DFT results

* FrCdI3 (space group C2/m), (001) surface, 18.2 Å film: mBEEF (remark: doubtful: it includes the strain energy of another functional's geometry) γ_surf 0.07 J m⁻²
* Cs2Rb2ZnBi2 (space group R-3m): r2SCAN+SOC calculated bandgap energy 0.45 eV
* AcCuF6(11-20) (space group R-3m, No. 166), 10.7 Å thick: DFT-r2SCAN maximum spin magnetic moment on a single atom 1.162 μB
* Hf6In2N (space group Fm-3m, No. 225): DFT-HSE06 density of states N(E) averaged over approximately E_F ± 0.4 eV 0.634 states/eV per atom
* Fe8Ir (space group C2/m): MACE-MPA-0 (machine-learned potential) cell volume per atom 12.3 Å^3/atom
* Ru5Pt (space group P-62m, No. 189), neutral Ru-site vacancy (next to 2 Pt and 10 Ru), 36-site supercell, μ_Ru at the Ru-rich limit: MACE-MPA-0 (machine-learned potential) formation energy 2.23 eV
* IrIn5 (space group I4/mcm, No. 140), neutral In-site vacancy (9-fold site), 24-atom supercell: DFT-PBEsol density of states N(E) averaged over approximately E_F ± 0.4 eV 0.387 states/eV per atom
* PdAg3 (space group Pmmn, No. 59): BLYP density of states N(E) averaged over approximately E_F ± 0.2 eV 0.260 states/eV per atom
* orthorhombic lanthanum yttriate, Sr substituting for Y, site fraction 1/8: DFT-HSE06 (remark: doubtful: the k-mesh, or the interpolation on it, may be too coarse) calculated largest energy gap near the Fermi level 5.990 eV, calculated HOMO-LUMO gap 0.000 eV
* CsLiZrF6(11-20) (space group P312, No. 149), 8.2 Å thick: DFT-r2SCAN ionization potential (IP) 7.34 eV
* Nb6Mo5Al (space group C2/m, No. 12): optB88-vdW density of states N(E) averaged over approximately E_F ± 0.4 eV 0.664 states/eV per atom
* KZn2BO3Br2 (space group R32, No. 155), neutral B-site vacancy, 36-atom supercell: DFT-HSE06 calculated largest energy gap near the Fermi level 2.694 eV, calculated HOMO-LUMO gap 1.067 eV, net spin magnetisation per cell 3 μB, maximum spin magnetic moment on a single atom 0.775 μB [experimental value: undoped KZn2BO3Br2 (R32): optical gap 6.01 eV (UV absorption edge)]